Al3PtTi2 [Cmmm, no. 65] was studied in HSE06, where its lowest zone-center optical phonon frequency (negative if imaginary) equals 115.2 1/cm. RuY2Ca [P4/mmm, no. 123] was studied in PET-OMat-S (machine-learned potential), where its volume per atom equals 28.3 Å³ per atom. CuRh2Ir2 [Cm, no. 8] (pressure: 10 GPa) was studied in r²SCAN, where its unit cell dimension a equals 8.365 Å, its b-axis lattice constant equals 3.744 Å, its cell parameter along the c axis equals 5.918 Å, its ρ equals 16.55 g cm⁻³, its mean nearest-neighbor separation equals 2.628 Å and its minimum distance from Cu to its nearest neighbors equals 2.625 Å. CaSrGe [F-43m, no. 216] was studied in PET-OMat-S (machine-learned potential), where its lowest zone-center optical phonon frequency (negative if imaginary) equals 131.7 1/cm. Within SevenNet-l3i5+D3(BJ) (machine-learned potential), Zn2MgRbKSe4 [Cm, no. 8] is found to have a formation energy from the elements of -1.04 eV atom⁻¹. Within r2SCAN-L, Bi3Pd2Fe2Zr4Sb [C2, no. 5] is found to have a harmonic average of the effective mass of holes over crystal directions of 1.292 m0. Within r²SCAN, Hg4SSe2Te [P4/mmm, no. 123] (in the unit cell of Pb4SSe2Te) is found to have a mean nearest-neighbor separation of 2.750 Å and a mean distance between the mercury site and the 6 closest atoms of 3.116 Å. ScTeSe [P1, no. 1] was studied in BEEF-vdW, where its volume per atom equals 25.1 Å³ per atom. Within r2SCAN+SOC, AgPdZr [I4mm, no. 107] is found to have a calculated energy band gap of 0.00 eV. When BiOF (P4/nmm) is measured, the volume is 14.57 Å³/atom (diffraction). Within vdW-DF3-opt2, BiOF [P3m1] is found to have a volume per atom of 16.9 Å³ per atom. NiCo3F4Br4 [Cm, no. 8] was studied in r²SCAN (remark: doubtful), where its harmonic average of the effective mass of holes over crystal directions equals 5.751 m0. ZnRhIrSi [F-43m, no. 216] was studied in PBEsol, where its C44 equals 79.11 GPa, its isotropically averaged Drude plasma energy equals 5.176 eV, its ρ × λ (directional average) equals 13.61 10⁻¹⁶ Ω m², its Poisson's ratio (Hill) equals 0.391, its aggregate compressional wave velocity VP equals 5.136 km/s and its transverse sound velocity vt of the polycrystalline aggregate equals 2.176 km/s.